First-principles data

With DFT-PBE, we obtain for In [I41/amd] (remark: without LO-TO splitting) a highest zone-center phonon of 105 cm-1.

Calculations on Mn<sub>2</sub>CoPd [P4/mmm, tetragonal] with PET-OMat-S (machine-learned potential) yield a shear modulus (Hill average) of 65.02 GPa, a Young's modulus (Hill average) of 170.7 GPa, an elastic constant C11 of 200.6 GPa, an elastic constant C12 of 129.8 GPa, an elastic constant C13 of 124.9 GPa and an elastic constant C33 of 208.9 GPa.

With DFT (LDA), we obtain for CuO [P4<sub>2</sub>/mmc, tetragonal] a volume of 10.5 Å³/atom. In the lab, CuO (C2/c) shows a volume of 10.11 Å³/atom (diffraction).

With PET-OMat-S+D3(BJ) (machine-learned potential), we obtain for InGa<sub>2</sub>Al<sub>3</sub>Sb<sub>6</sub> [Pm, monoclinic] a volume of 29.9 Å³/atom.

Calculations on cubic Mg<sub>2</sub>Sn with DFT-r2SCAN yield a computed band gap of 0.18 eV. As measured, it has a band gap of 0.21 eV (antifluorite, 298 K).

With HSE06@PBE, we obtain for Cs<sub>2</sub>SnBr<sub>3</sub>I<sub>3</sub> [Fmm2, orthorhombic] (shear strain of +4.5% between the [001] and [010] directions) a computed band gap of 1.08 eV. In the lab, unstrained Cs2SnBr3I3 (cubic, Fm-3m) shows a band gap of 1.43 eV.

With DFT-PBE, we obtain for PtPdGeSi [Pmn2<sub>1</sub>, orthorhombic] a formation energy of -0.53 eV/atom.

Calculations on Na<sub>3</sub>OCl [Pm-3m, cubic] ((111) in-plane biaxial strain of +1%) with PET-OMAD-S (machine-learned potential) yield a volume of 18.3 Å³/atom. In experiments on unstrained Na3OCl (Pm-3m), the volume is 18.18 Å³/atom (diffraction).

Calculations on PbAl2HfO6 [P4/mmm] with WC yield an electron effective mass of 0.48 m_e.

Calculations on LiF [Fm-3m, cubic] with DFT (LDA) yield a computed band gap of 9.64 eV. When it is measured, the band gap is 14.2 eV.

Calculations on CsSrI<sub>3</sub> [Pm-3m, cubic] with DFT-PBE yield a Poisson's ratio (Hill average) of 0.298, a longitudinal speed of sound in a polycrystal of 2.393 km/s, a transverse speed of sound in a polycrystal of 1.283 km/s and an elastic Debye temperature of 112.8 K.

Calculations on HfPtSi2 [Pmc21] (-2.4% biaxial strain in the (010) plane) with DFT-PBE yield a density of states within about 0.2 eV of the Fermi level of 0.462 states/eV per atom, an energy relative to the unstrained cell of 10.41 meV/atom and a mean in-plane stress, positive in tension of -4.339 GPa.

Calculations on elpasolite Cs<sub>2</sub>LiYCl<sub>6</sub> [Fm-3m, cubic] (uniaxial [110] strain of +2%, laterally clamped) with DFT-HSE06 yield a computed smallest direct gap of 6.368 eV. Experimentally, unstrained Cs2LiYCl6 (Fm-3m) has a band gap of 7.5 eV (estimate from optical spectroscopy).

With PBEsol0, we obtain for CdZnIn4O8 [F-43m] (at 20 GPa) a computed smallest direct gap of 3.851 eV.

Calculations on GeCO<sub>4</sub> [C2, monoclinic] (constrained to the SiCO<sub>4</sub> lattice) with HSE06@PBE yield a computed smallest direct gap of 4.560 eV.

Calculations on PbBi<sub>2</sub>SnO<sub>6</sub> [R3, rhombohedral] with DFT (LDA) yield a lattice constant a of 5.969 Å, a lattice constant c of 14.67 Å, a density of 9.245 g/cm³, a mean distance to the nearest neighbour of 2.167 Å, a shortest distance from Sn to its first shell of neighbours of 2.060 Å and a longest distance from Sn to its first shell of neighbours of 2.129 Å.